{"compound": "MgSe2", "space_group": "R-3m", "method": "DFT (PBEsol)", "volume [Å³ per atom]": 24.5}
{"compound": "CoIn2Pd6", "space_group": "C2/m", "method": "DFT (PBEsol)", "volume [Å³ per atom]": 15.3}
{"compound": "ZrGeO4", "space_group": "P4/nbm", "method": "evGW0@r²SCAN", "calculated band gap [eV]": 5.71}
{"compound": "TaCo3Si5", "space_group": "I-4m2", "method": "PET-OMat-S (machine-learned potential)", "lowest optical phonon frequency at Γ (imaginary shown as negative) [cm^-1]": 101.8}
{"compound": "Ag2GeHgS2Se2", "space_group": "Fmm2", "method": "MACE-MPA-0+D3(BJ) (machine-learned potential)", "E_form [eV per atom]": -0.22}
{"compound": "Br6PtTa", "space_group": "C2/m", "method": "DFT (LDA)", "DOS within ~0.2 eV of EF [states/eV per atom]": 0.430}
{"compound": "tungstia", "space_group": "Pbcn", "method": "PBEsol0", "calculated band gap [eV]": 3.51, "experiment": "WO3 (P21/c): band gap = 2.8 eV (n-type)"}
{"compound": "Rb2TcF6", "space_group": "P-3m1", "method": "PET-MAD-S 1.6 (machine-learned potential)", "E_form [eV per atom]": -2.66}
{"compound": "Ba2CoAuN", "space_group": "P4/mmm", "method": "DFT (PBEsol)", "C33 [GPa]": 250.4, "C44 [GPa]": 19.92, "Hill-averaged Poisson ratio": 0.301, "isotropic aggregate VP [km s⁻¹]": 3.727, "S-wave velocity of the polycrystalline material [km s⁻¹]": 1.987, "Debye temperature (elastic) [K]": 234.3}
{"compound": "Al4As4Ga3Sb3", "space_group": "R3m", "method": "DFT (r2SCAN)", "remark": "doubtful", "electron band mass [m₀]": 0.26}
{"compound": "GeTe3Tl", "space_group": "P2_1/m", "method": "PET-OMat-S (machine-learned potential)", "E_form [eV per atom]": 0.00}
{"compound": "chalcopyrite silver indium disulfide", "space_group": "I-42d", "system": "+1.5% (001) biaxial strain", "method": "DFT (PBEsol)", "volume [Å³ per atom]": 24.0, "experiment": "unstrained AgInS2 (I-42d): volume = 24.16 Å³/atom (diffraction)"}